Simulation summary

vdW-DF-cx run on In2AlSb3 (space group C2221) finished: volume = 33.5 Å³/atom
SevenNet-0 (machine-learned potential) run on PtIr2CoSi4 (space group Pm) finished: energy of formation = -0.69 eV/atom
PBE run on InGaAl2Se6 (space group Cm), +2.4% (001) biaxial strain, out-of-plane dimension fixed finished: computed smallest direct gap = 1.263 eV
PBE run on Sr2Ti2O3Se3 (space group Cmmm), pressure: 1.5 GPa finished: longest distance from O to its first shell of neighbours = 1.947 Å, change in volume = -1.630 %
r2SCAN run on hafnium silicon selenide (space group P4/nmm), (001) biaxial strain, ε = +1% (remark: without LO-TO splitting) finished: top optical phonon = 339 cm-1
PBE run on RhPt (space group R-3m), -4.5% biaxial strain in the (10-10) plane finished: volume = 14.3 Å³/atom
r2SCAN+rVV10 run on In2NI (space group P-6m2) finished: volume = 28.0 Å³/atom
SCAN run on rocksalt rubidium fluoride finished: volume = 22.1 Å³/atom; vs measured: volume 22.43 Å³/atom (diffraction)
LDA run on LiCoSc2 (space group Fm-3m) finished: energy of formation = -0.20 eV/atom
PBEsol run on InGaNSb (space group P3m1) (remark: doubtful) finished: mean Fermi velocity = 4.078 10⁵ m/s
PBEsol run on cubic Laves phase Au2Pb, (001) biaxial strain, ε = +1% finished: lowest optical phonon at the zone centre (negative if imaginary) = -26.13 cm⁻¹
PBE run on Tl3BrI2 (space group P4/mmm) finished: volume = 37.1 Å³/atom
PBE run on L10 NiFe (space group P4/mmm), +1.5% uniaxial strain along [001] finished: volume = 11.4 Å³/atom; vs measured: unstrained NiFe (P4/mmm): volume 11.49 Å³/atom (diffraction)
PBEsol run on VSi5C6 (space group P-4m2), pressure: 10 GPa finished: change in volume = -4.136 %
PBE run on BaCoOSe (space group Cmcm) finished: net moment = 0.74 μB/atom
PBE+D3 run on Ag2Ga2Se3Te (space group P3m1) (remark: doubtful) finished: density of states within about 0.2 eV of the Fermi level = 0.220 states/eV per atom
PW91 run on epsilon-Ag3Sn, (001) biaxial strain, ε = +1.5% finished: density of states within about 0.2 eV of the Fermi level = 0.273 states/eV per atom
WC run on HfGeSi (space group C2/c) finished: density of states within about 0.2 eV of the Fermi level = 0.310 states/eV per atom
r2SCAN run on LaCu2In (space group Fm-3m), -4.5% [111] uniaxial strain finished: density of states within about 0.2 eV of the Fermi level = 0.378 states/eV per atom, mean Fermi velocity = 5.347 10⁵ m/s, energy relative to the unstrained cell = 10.75 meV/atom, uniaxial stress, positive in tension = -4.332 GPa
rev-vdW-DF2 run on Ca3SnI8 (space group P3m1) finished: hole mass (harmonic mean over directions) = 2.409 m_e
r2SCAN run on BC2As (space group Pmm2) finished: density of states within about 0.2 eV of the Fermi level = 0.010 states/eV per atom
B3LYP run on SiO2 (space group Fd-3m), -2.4% uniaxial strain along [001] finished: computed band gap = 7.30 eV; vs measured: unstrained SiO2 (phase not stated): band gap 9.0 eV (indirect)
PBEsol run on Ag2CuBr3 (space group P-3m1) (remark: doubtful: the gap is so narrow that the bands may be crossed or inverted) finished: computed band gap = 0.04 eV
PBE run on Nb3Ni2Al7 (space group Fmmm) (remark: doubtful: it includes the strain energy of another functional's geometry) finished: energy of formation = -0.22 eV/atom
r2SCAN run on Sn3PtS8 (space group R-3m) (remark: doubtful: it includes the strain energy of another functional's geometry) finished: energy of formation = -0.52 eV/atom
HSE06 run on PbCaTi2O6 (space group P4/mmm) finished: computed smallest direct gap = 2.790 eV
PET-OMat-S (machine-learned potential) run on Si4GeCSn2 (space group Pm) finished: lowest optical phonon at the zone centre (negative if imaginary) = 54.92 cm⁻¹
PET-OMAD-S+D3(BJ) (machine-learned potential) run on In3GaTe2Se2 (space group P3m1) finished: bulk modulus = 34 GPa
PBEsol run on ordered Sc0.8Al0.2N (space group Immm), (010) biaxial strain, ε = +2.4% finished: lattice constant a = 3.174 Å, lattice constant b = 4.373 Å, lattice constant c = 15.85 Å, density = 4.179 g/cm³, mean distance to the nearest neighbour = 2.182 Å, shortest distance from N to its first shell of neighbours = 2.170 Å
PBE+D3(BJ) run on Ga4PBi2Sb (space group I-42m) (remark: without LO-TO splitting) finished: top optical phonon = 327 cm-1
PBE run on ordered GaP0.5Sb0.5 (space group P3m1) finished: elastic Debye temperature = 300.5 K
PBEsol run on Mn3NiN (space group P4/mmm), +1% uniaxial strain along [110], other dimensions held finished: net moment = 0.92 μB/atom